TlBe₂(BO₃)F₂ (R32, No. 155), (011̄2) face, outermost layer F, subsurface Be, from the bulk band edges / HSE06 / electron affinity (EA) 1.17 eV
Sr₃RhTi₂O₉ (P3̄m1, No. 164), (0001) face, outermost layer half a layer of Rh, subsurface SrO₃ / r²SCAN / perpendicular relaxation of the outermost rhodium atoms away from the slab's central plane -0.61 Å
Sc₂PdCu (P4/mmm, No. 123), (001) face, outermost layer Sc, subsurface Cu and, on the other side, outermost layer Pd, subsurface Sc / r²SCAN / average surface energy of the two slab faces 1.63 J/m^2 / mean surface stress (f_xx + f_yy)/2 (tension positive) 0.8 N/m
4H-silicon carbide, Ti atom occupying a Si lattice site neighboring the O interstitial (Ti_Si–Oᵢ) / HSE06 / binding energy E_b for Fermi level at the valence band maximum (positive means attraction) 0.85 eV / binding energy E_b for Fermi level in the middle of the gap (positive means attraction) 1.15 eV / binding energy E_b for Fermi level at the conduction band minimum (positive means attraction) 0.88 eV / binding energy E_b for neutral pair from neutral constituents (positive means attraction) 1.15 eV
Rb3Tl2I5 (C2/m), O on I's site, site 2c at 0 0 0.5 / r2SCAN+rVV10 with HSE06 band edges / PL FWHM (300 K, electron capture, initial charge 0) 0.42 eV
La3Pd5Si (Imma), (011) surface, ending in La over 2 Pd / r²SCAN / work function Φ 3.15 eV
zinc-blende gallium phosphide, Ta hopping between interstitial positions, neutral charge state, unpaired electrons: 1 / HSE06 (remark: The search reached its limit of time before it had tried every likely hop, so a lower path is likelier than usual; If the spin changes on the way, to 3 unpaired electrons, the barrier in r2SCAN could be as low as 1.66 eV; If the spin changes on the way, to 3 unpaired electrons, the barrier in HSE06 could be as low as 1.70 eV) / 3D migration barrier 1.95 eV
Hg₂Cd₃SeS₄ (I4̄m2, No. 119), vacant S site (Va_S), site 4f at 0 0.5 0.65 / HSE06 (remark: further charges may be stable) / ε(0/2+) − E_v 0.76 eV / E_c − ε(0/2+) 0.28 eV
tetragonal germanium dioxide, Si atom occupying a Ge lattice site neighboring a vacant O site (Si_Ge–Va_O) / HSE06 / binding energy E_b for Si_Ge⁰ + Va_O²⁺ -> (Si_Ge-Va_O)²⁺ (positive means attraction) 0.25 eV / binding energy E_b for Si_Ge⁰ + Va_O⁰ -> (Si_Ge-Va_O)⁰ (positive means attraction) 0.12 eV
Y₃.₈₃₃In₂.₁₆₇WO₁₂ (R3̄, No. 148), random-alloy phase / r²SCAN / average volume per atom 13.2 Å³ per atom
CaYPd₄Al₂ (P6̄m2, No. 187), neutral vacant Y site (Va_Y), Y-rich / r²SCAN / defect formation energy (no ionic relaxation) 3.92 eV / variation of the total magnetic moment 0.0 μ_B
beta-Ga2O3 (C2/m), Ca on Ga's site next to Ti on Ga's site / PBE0 (remark: at or just beyond a band edge in HSE06) / ε(−/0) − E_v 4.61 eV / E_c − ε(−/0) 0.30 eV
K₃NS₂O₆·H₂O (P1̄, No. 2), (001) face, outermost layer H, subsurface KO / r²SCAN / perpendicular relaxation of the outermost hydrogen atoms away from the slab's central plane -0.42 Å
CaPtP (Pmc21) / r²SCAN / formation enthalpy -1.29 eV/atom
Ca₄ZrN₄ (P1̄, No. 2), (22̄1) face, outermost layer Ca₄ZrN₄, subsurface Ca₄ZrN₄ / r²SCAN / empty surface state depth below E_C 0.84 eV / directionally averaged tensile surface stress 0.1 N/m
MnₓSc₁₋ₓIrSi (x = 0.75) (Pnma, No. 62), random-alloy phase / r²SCAN / average sphere-integrated spin moment magnitude per Mn atom 3.88 μ_B / average sphere-integrated spin moment magnitude per Ir atom 0.05 μ_B
bytízite (Cu₃SbSe₃) / r²SCAN / E_hull 31 meV/atom / atomization energy per atom 3.30 eV/atom / density 6.28 g/cm^3 / formation energy with SOC -0.177 eV/atom; vs lab value: formation enthalpy = -164 kJ/mol (at 298 K, by electromotive force measurements)
Sr₂SnS₄ (Ama2, No. 40), (010) face, outermost layer half a layer of Sr, subsurface S, from the bulk band edges / r2SCAN+rVV10 / electron affinity (EA) 1.95 eV
Pb6B10O21 (P-1), O vacancy, site 2i at 0.35 0.42 0.2, in the growth that favours it most / r2SCAN with HSE06 band edges (remark: further charges may be stable) / ΔH_f (E_F = E_VBM + E_g/2) 1.56 eV
strontium aluminate (P6₃, No. 173), O interstitial (Oᵢ) / r2SCAN with HSE06 band edges (remark: further charges may be stable) / ε(−/0) − E_v 2.50 eV / E_c − ε(−/0) 3.33 eV / ε(2−/−) − E_v 2.99 eV / E_c − ε(2−/−) 2.84 eV
CuAu-ordered copper aluminum disulfide, F atom occupying a S lattice site (F_S), in the growth that favours it most / r2SCAN with HSE06 band edges / formation energy at the VBM for charge state +1 0.83 eV / formation energy at the VBM for charge state -1 4.25 eV / formation energy at the VBM for charge state -2 7.50 eV / formation energy at the VBM for charge state -3 10.71 eV
BaLu₂O₄ (Pnma, No. 62), neutral vacant O site (Va_O), site 4c at 0.29 0.25 0.85, O-rich / r²SCAN / defect formation energy 7.02 eV
Mg₈Pd₂Zn (C2/m, No. 12), (201) face, outermost layer Mg, subsurface Mg and Mg / r²SCAN / work function Φ 3.40 eV
Zr₂Si₀.₅Ni₀.₅ (I4/mcm, No. 140), random-alloy phase / r²SCAN / mixing enthalpy 44.6 meV/atom / ΔH_mix/[x(1 − x)] 0.535 eV per shared site / spin magnetisation per atom 0.00 μB per atom / density 6.60 g/cm^3 / excess volume over the linear Vegard interpolation between end members 0.5 %